Computed values

Within PBEsol, CrIr5 (space group Cmmm) (spins 120° spiral) is found to have a magnetic moment per atom of 0.00 μ_B/atom. Within WC, MnPt7 (space group Cmmm) (+1.5% biaxial strain in the (001) plane) is found to have a magnetic moment per atom of 0.53 μ_B/atom. Within PBEsol+U, MnNiO8S2 (space group P-3m1) is found to have a magnetic moment per atom of 0.58 μ_B/atom. Y3FeInS7 (space group P63) (on the lattice of La3FeInS7) was studied in PBEsol, where its magnetic moment per atom equals 0.33 μ_B/atom. Mn2FeCoNi2 (space group P3m1) was studied in r²SCAN, where its magnetic moment per atom equals 2.25 μ_B/atom. MnTiF6 (space group Fm-3m) (-1.5% biaxial strain in the (111) plane, other dimensions held) was studied in HSE06, where its magnetic moment per atom equals 0.62 μ_B/atom. In experiments on unstrained Co0.25Pt0.75 (Pm-3m), the saturation moment per atom is 0.61 μB. Within LDA+SOC, CoPt3 (space group Pm-3m) (-0.5% uniaxial strain along [001]) is found to have a magnetic moment per atom of 0.64 μ_B/atom. Cu3NiPt4 (space group P4/mmm) (+3% uniaxial strain along [100], other dimensions held) was studied in r²SCAN, where its magnetic moment per atom equals 0.24 μ_B/atom. Within HSE06, Br6K2V (space group Fm-3m) (spins alternating (001) planes) is found to have a magnetic moment per atom of 0.00 μ_B/atom. Within HSE06, Co2CrGaO6 (space group R3) (-0.8% biaxial strain in the (0001) plane) is found to have a magnetic moment per atom of 0.30 μ_B/atom. Be5Fe (space group F-43m) (spins ferromagnetic) was studied in PBEsol+SOC, where its magnetic moment per atom equals 0.23 μ_B/atom. Ba2FeTaO6 (space group P4/mmm) (P4/mmm order with 33% unlike pairs) was studied in PBEsol, where its magnetic moment per atom equals 0.41 μ_B/atom.